First-principles data

PET-OMat-S (machine-learned potential) predicts that trigonal HgS (No. 154) has a wavenumber of the lowest-lying optical phonon at the Brillouin zone centre (negative if imaginary) of 35.43 cm^-1. PBEsol predicts that orthorhombic TiSi (No. 65) has a density of electronic states g(E) within roughly 0.2 eV on either side of the Fermi level of 0.570 states/eV per atom. PBEsol predicts that orthorhombic HfSnO₂S₂ (No. 65) (at 16 GPa) has an a of 6.585 Å, a length of lattice vector b of 8.365 Å, a c-axis lattice parameter of 3.263 Å, a theoretical density of 7.268 g/cm³, a mean distance to the closest neighbouring atom of 2.159 Å and an avg. NN distance at the Sn site (4 neighbors) of 2.067 Å. SevenNet-0 (machine-learned potential) predicts that In2CS (R3m) has a C44 of 19.28 GPa, a Poisson's ratio (Voigt–Reuss–Hill average) of 0.330, a polycrystalline longitudinal elastic wave velocity v_l of 4.526 km s⁻¹, a shear sound speed (polycrystalline) of 2.278 km s⁻¹ and a θ_D from elastic constants of 276.0 K. mBJ predicts that rhombohedral perovskite HgTiO₃ (No. 167) has a calculated smallest direct gap of 2.714 eV. EAM (force field) predicts that tetragonal Fe₃Ni₂ (No. 123) (ε_biax = -2% in the (001) plane) (remark: doubtful: it relaxed to a cell whose proportions differ from the given one's by over 8%) has a V/N of 10.5 Å³ per atom. revPBE gives monoclinic In₃GaAl₂N₆ (No. 8) (ε_[100] = -2%, uniaxial) a calculated band gap of 0.76 eV. LDA predicts that rhombohedral FePtNi₂ (No. 166) has a magnetization M of 1.04 μB/atom. GW (G0W0@PBE) gives h-BN (No. 194) (P63/mmc symmetry prior to optimization) a calculated band gap of 5.08 eV. Experiment gives it a band gap of 5.9 eV (hexagonal, direct). PET-MAD-S 1.6 (machine-learned potential) gives monoclinic ordered Cd₀.₆₂₅Zn₀.₃₇₅Te (No. 8) a V/N of 32.5 Å³ per atom. PBEsol gives Ta3MoVC5 (R3m) (+0.5% biaxial strain in the (11-20) plane) a density of electronic states g(E) within roughly 0.2 eV on either side of the Fermi level of 0.449 states/eV per atom. PBE gives trigonal SrCd₂Sb₂ (No. 164) (remark: without LO-TO splitting) a highest Γ-point phonon frequency of 127 cm^-1. PBE predicts that a 2D slab of BiSbS₃ (remark: doubtful) has an ionisation energy of 6.20 eV. PBE predicts that HfGeO4 (I41/a) (-1% uniaxial strain along [100]) has a V/N of 10.5 Å³ per atom. As measured, unstrained HfGeO4 (I41/a) has a volume of 10.34 Å³/atom (diffraction). PBEsol predicts that hexagonal Zr₄AlN₃ (No. 194) has a formation energy from the elements of -1.61 eV/atom. r2SCAN+D4 gives In3Al3N5P (P3m1) a calculated band gap of 0.00 eV. PBE predicts that NaAgBrI (R3m) has a directionally averaged hole effective mass (harmonic mean) of 0.875 m_e. r2SCAN predicts that Heusler MnRu₂Si has a density of electronic states g(E) within roughly 0.2 eV on either side of the Fermi level of 0.524 states/eV per atom, a ⟨v_F⟩ of 3.803 10⁵ m/s, a spin polarisation of the electronic states near the Fermi level of 88.26 % and a maximum local spin moment of 3.361 μ_B. vdW-DF2 gives rutile TiO₂ (No. 136) (ε_biax = +3% in the (110) plane) a ΔE vs. the undeformed cell of 30.41 meV per atom and a mean in-plane stress σ_∥ (positive = tensile) of 13.64 GPa. EAM (force field) gives hexagonal Zr₅CuPb₃ (No. 193) (ε_biax = +1% in the (101̄0) plane) a V/N of 26.1 Å³ per atom. SevenNet-l3i5 (machine-learned potential) gives trigonal InAl₂As₃ (No. 156) (ε_[0001] = +2.4%, uniaxial) (remark: without LO-TO splitting) a highest Γ-point phonon frequency of 331 cm^-1. PBE gives HfTi4N5 (R-3m) (+2% biaxial strain in the (0001) plane) a calculated band gap of 0.00 eV. PBEsol predicts that Mn7Co (Cmmm) has a formation energy from the elements of 0.09 eV/atom. r2SCAN predicts that zinc blende CdSe (No. 216) has a m.p. of 1397 K, a Poisson's ratio (Voigt–Reuss–Hill average) of 0.366, a polycrystalline longitudinal elastic wave velocity v_l of 3.633 km s⁻¹, a shear sound speed (polycrystalline) of 1.669 km s⁻¹ and a θ_D from elastic constants of 182.4 K. Experimentally, CdSe (P63mc) has a Poisson's ratio of 0.37, a longitudinal speed of sound of 3.86 km/s (single crystal, 300 K, piezoelectrically active mode), a transverse speed of sound of 1.54 km/s (300 K) and a Debye temperature of 181 K. Experimentally, CdSe (wurtzite, P63mc) has a melting point of 1240 °C, or 1513 K. r2SCAN predicts that tetragonal Ba₂ZrTiO₆ (No. 99) (remark: doubtful) has a formation energy from the elements of -3.49 eV/atom. PBEsol+D3(BJ) gives SnSSe (P2/m) (+3% uniaxial strain along [001]) a calculated band gap of 0.42 eV. In the lab, SnSSe (alloy, P-3m1) shows a band gap of 1.59 eV (nanostructure, diffuse reflectance). PET-MAD-S 1.6+D3(BJ) (machine-learned potential) predicts that YSbI6 (R3) has a wavenumber of the lowest-lying optical phonon at the Brillouin zone centre (negative if imaginary) of 37.59 cm^-1. PBE predicts that GaAlSe3 (R-3) has a V/N of 21.7 Å³ per atom. PBEsol predicts that tetragonal TlAlF₄ (No. 140) (ε_biax = +0.75% in the (110) plane) (remark: doubtful) has a directionally averaged hole effective mass (harmonic mean) of 1.291 m_e. PET-OMAD-S (machine-learned potential) predicts that 3C-GaP (ε_biax = -1% in the (110) plane) has a V/N of 19.8 Å³ per atom. Experiment gives unstrained GaP (F-43m) a volume of 20.24 Å³/atom (diffraction). PBE gives monoclinic RuCoNi₂Si₈ (No. 10) (at 2.5 GPa) a density of electronic states g(E) within roughly 0.4 eV on either side of the Fermi level of 0.285 states/eV per atom. rev-vdW-DF2 predicts that CdI2-type HfSe₂ has a bulk elastic modulus of 37 GPa.